Simulation summary

CsB3S5 (space group #1) / r²SCAN / directionally averaged hole effective mass (harmonic mean): 2.122 m0
TlAlPAs (space group #160) / r²SCAN / cell volume per atom: 25 Å³ per atom
BiSO (space group I4/mmm) / BEEF-vdW / cell volume per atom: 20 Å³ per atom
Ga5AlN2P4 (space group P3m1), -0.8% biaxial strain in the (11-20) plane / GGA-PBEsol / cell volume per atom: 17 Å³ per atom
SnPb3STeSe2 (space group #25), +2% [100] uniaxial strain / r²SCAN / lowest Γ-point phonon frequency excluding acoustic modes (imaginary reported as negative): -54.89 cm-1
MoPt2 (space group #71), -3% [010] uniaxial strain / OFR2 / electronic DOS in a window of about ±0.2 eV centered on the Fermi energy: 0.607 states/eV per atom / average Fermi velocity: 5.161 10⁵ m/s / strain energy E_s: 11.16 meV/atom / axial stress under uniaxial loading (tensile positive): -7.804 GPa
MgZn2F6 (space group #162) / r²SCAN (remark: without LO-TO splitting) / highest optical phonon frequency at Γ: 481 cm-1
Y2ScZn3 (space group #123) / r2SCAN+SOC / cell volume per atom: 21 Å³ per atom
LaCoSb2 (space group #129) / HSE (remark: doubtful) / cell volume per atom: 25 Å³ per atom
CaAgTeCl (space group #166) / rVV10 / bulk modulus B: 44 GPa
La2GeCN4F2 (space group #12) / r²SCAN / average nearest-neighbor distance around C (CN = 2): 1.230 Å / average nearest-neighbor distance around Ge (CN = 2): 1.672 Å
ordered Ga0.5Al0.5P0.75As0.25 (space group #25) / r²SCAN / cell volume per atom: 21 Å³ per atom
SeOF2 (space group #1), P = 3 GPa / optB88-vdW / cell volume per atom: 14 Å³ per atom; vs experiment: SeOF2 (Pca21) at ambient pressure: volume 16.44 Å³/atom (diffraction)
BaPdTe (space group #187) / GGA-PBEsol / elastic stiffness constant C33: 75.19 GPa / elastic stiffness constant C44: 26.43 GPa / ν_VRH: 0.293 / isotropic aggregate V_P: 3.616 km s⁻¹ / speed of sound (shear waves, polycrystal): 1.955 km s⁻¹ / θ_D from elastic constants: 213.4 K
NbAg3 (space group #129) / GGA-PBEsol / bulk modulus B: 131 GPa
Ti2AgIn (space group P4/mmm) / SevenNet-l3i5 (machine-learned potential) / formation energy per atom: -0.1 eV per atom